DFT results

Formula; Space group; Case; Theory; Remark; Result; lab value
ordered GaTe₀.₅Se₀.₅; -; 2D form, untwisted bilayer, Se facing a hollow of the other layer; PBEsol+D3(BJ); doubtful; conduction band minimum below the vacuum level 3.8 eV; -
triclinic Ag₂SnAsSe₄; No. 1; -; optB88-vdW; -; calculated E_gap 0.0 eV; -
CoNi2InSb; P-6m2; -; DFT (PBEsol); -; formation energy per atom -0.1 eV/atom; -
trigonal Zr₄S₄Se₃Te; No. 156; -; HSE06+D3(BJ); doubtful: it includes the strain energy of another functional's geometry; formation energy per atom -1.6 eV/atom; -
rock-salt PbSe; Fm-3m; -; r2SCAN meta-GGA; -; formation energy per atom -0.7 eV/atom; formation enthalpy = -102.9 kJ/mol, or -0.5332 eV/atom (298 K)
hexagonal Ti₃Al; No. 194; -; PET-OMAD-S (machine-learned potential); -; atomic volume 16 A^3/atom; volume = 16.72 Å³/atom (300 K, diffraction)
cubic ScAlO₃; No. 221; -; DFT-LDA; doubtful: it includes the strain energy of another functional's geometry; formation energy per atom -3.3 eV/atom; -
orthorhombic TiRu₃Al₂; No. 65; -; PET-MAD-S 1.6 (machine-learned potential); -; K_0 193 GPa; -